Computed values

| formula | space group | case | method | remark | result | experimental value |
|---|---|---|---|---|---|---|
| CoFe | - | slab model of the (110) surface, about 10 Å thick, with Mn for the outermost Co | WC | - | net magnetic moment 2.4 μB per atom | - |
| HfZrO4 | P21 | (100) surface, 5.1 Å film | PBE | - | electron affinity 3.9 eV | - |
| In2Ga2AlP5 | Imm2 | (010) surface, 6.0 Å film | optB88-vdW | doubtful: it includes the strain energy of another functional's geometry | surface energy 0.9 J/m² | - |
| tetragonal Na3AsS4 (sodium tetrathioarsenate) | P-421c, no. 114 | (0 0 1) facet, 18.0 Å film | rev-vdW-DF2 | - | ionization potential 6.0 eV | - |
| GaSe (gallium monoselenide) | - | neutral Ga vacancy (V_Ga) in a sheet, under -0.8% of biaxial strain in its plane, 36-atom cell | PBEsol | - | work function 5.7 eV | - |
| La2Ni2In | P4/mbm | (101) surface, 3.5 Å film | PBE | - | density of states within about 0.2 eV of the Fermi level 0.928 states/eV per atom | - |
| ZB gallium monoarsenide | - | (1 1 0) facet, 8.0 Å film | HSEsol | - | computed band gap 1.6 eV | bulk GaAs (ZnS type, F-43m): band gap 1.35 eV (298 K) |
| HfPtSi2 | Pmn21 | - | MACE-MPA-0 (machine-learned potential) | without LO-TO splitting | highest zone-center phonon frequency 295 cm⁻¹ | - |
| fcc nickel | - | (1 1 0) facet, 14.7 Å film | revPBE | - | net magnetic moment 0.7 μB per atom | - |
| monoclinic Al3GaB2N6 | Cm, no. 8 | neutral antisite Ga on the Al sublattice (Ga_Al) (site 1 of 3), 36-atom cell, from the pure elements | SevenNet-l3i5 (machine-learned potential) | - | formation energy 1.9 eV | - |
| rhombohedral Al3GaO6 | R3, no. 146 | neutral O vacancy (V_O) (site 1 of 2), 40-atom cell | revPBE | - | computed widest gap near the Fermi level 2.858 eV; computed gap between filled and empty levels 2.858 eV | Al3GaO6 (alloy, R-3c): band gap 7.88 eV (film, XPS energy-loss onset) |
| monoclinic NiPtRu2 | C2/m, no. 12 | (0 1 0) facet, 8.1 Å film | PBE | - | mean distance to the nearest neighbour 2.540 Å; distance between the film's outermost nuclei 6.644 Å; shortest distance between two atoms 2.502 Å | - |
| rock-salt RbCl | Fm-3m | (001) surface, 6.5 Å film | PET-OMat-S+D3(BJ) (machine-learned potential) | - | surface energy 0.2 J/m² | - |
| alpha-PbO2-type magnesium dihydride | - | neutral Mg vacancy (V_Mg), 24-atom cell | r2SCAN | - | mean outward shift of the defect site's first shell of neighbours 0.287 Å; largest shift of a host atom 2.609 Å | - |
| B33 ZrNi | Cmcm | (001) surface, 10.1 Å film | PBEsol | - | mean distance to the nearest neighbour 2.555 Å; distance between the film's outermost nuclei 7.867 Å; shortest distance between two atoms 2.525 Å | - |
| monoclinic NiPdSi2 | P21, no. 4 | - | MACE-MPA-0 (machine-learned potential) | - | bulk modulus 162 GPa | - |
| orthorhombic HfBaTe3 | Pnma, no. 62 | - | PBE | doubtful: the gap is so narrow that the bands may be inverted | mean electron effective mass 0.14 electron masses | - |
| Ga3As2Sb | Cc | (010) surface, 7.1 Å film | HSE06@PBE | - | computed smallest direct gap 1.546 eV | - |
| cubic Bi13O20 | I23, no. 197 | neutral O vacancy (V_O) (3-fold site), 33-atom cell | PBE | doubtful: the average over energy may be far from the value at the Fermi level itself, and can even change the other way | density of states within about 0.4 eV of the Fermi level 0.092 states/eV per atom | - |
| GeC3Si12 | Pm | - | PET-OMAD-S (machine-learned potential) | - | bulk modulus 104 GPa | - |
| tetragonal Cu2LaGe2 | I4/mmm, no. 139 | neutral H at an interstitial site (H_i), 25-atom cell, from the pure elements | PBE+D3(BJ) | doubtful: it includes the strain energy of another functional's geometry | formation energy 0.5 eV | - |
| monoclinic NiRuGeSi | P21, no. 4 | (1 0 0) facet, 4.7 Å film | r2SCAN | - | mean distance to the nearest neighbour 2.386 Å; distance between the film's outermost nuclei 3.161 Å; shortest distance between two atoms 2.365 Å | - |
| tetragonal Pd3Al2 | I4/mmm, no. 139 | neutral Al vacancy (V_Al), 25-atom cell | r2SCAN | - | density of states within about 0.4 eV of the Fermi level 0.354 states/eV per atom | - |
| cubic Nb4GaSe8 | F-43m, no. 216 | neutral Nb vacancy (V_Nb), 26-atom cell, from the pure elements | LDA | doubtful: it includes the strain energy of another functional's geometry | formation energy 3.1 eV | - |
| rhombohedral NbTaLi2O6 | R-3, no. 148 | W on the Nb site (W_Nb), 1 in 4 | PBEsol | - | lattice constant a 5.167 Å; lattice constant c 13.73 Å; mean distance from the doped site to its 6 nearest neighbours 1.935 Å; change in volume per atom 0.060 % | - |
| Na6SO5 | P3 | - | PBEsol | - | density 2.483 g/cm³; mean distance to the nearest neighbour 1.950 Å; lattice constant a 6.497 Å; lattice constant c 4.573 Å; mean distance from O to its nearest neighbour 1.565 Å; mean distance from S to its nearest neighbour 1.705 Å | - |
| trigonal ZnSnPbSe3 | P3m1, no. 156 | neutral Pb vacancy (V_Pb), 24-atom cell | RPBE | - | density of states within about 0.4 eV of the Fermi level 0.166 states/eV per atom | - |
| wurtzite boron nitride | - | - | PBEsol | - | lattice constant a 2.542 Å; lattice constant c 4.205 Å | a = 2.55, c = 4.215 Å (wurtzite (B4), X-ray powder diffraction) |
| cubic dimagnesium germanide | - | (1 1 1) facet, 14.8 Å film | HSE06@PBE | - | computed smallest direct gap 1.250 eV | bulk Mg2Ge (antifluorite, Fm-3m): smallest direct gap 1.64 eV (E0 transition at k = 0, tentative assignment, electroreflectance) |
| cubic AlMoTi2 | Fm-3m, no. 225 | - | PBEsol | doubtful: the average over energy may be far from the value at the Fermi level itself, and can even change the other way | density of states within about 0.4 eV of the Fermi level 0.677 states/eV per atom | - |
| orthorhombic GaInSb2 | C222, no. 21 | - | r2SCAN | - | density of states within about 0.4 eV of the Fermi level 0.371 states/eV per atom | - |
| hexagonal AlTi2N | P63/mmc, no. 194 | neutral O at an interstitial site (O_i), 32-atom cell | PBEsol | - | largest shift of a host atom 0.359 Å | - |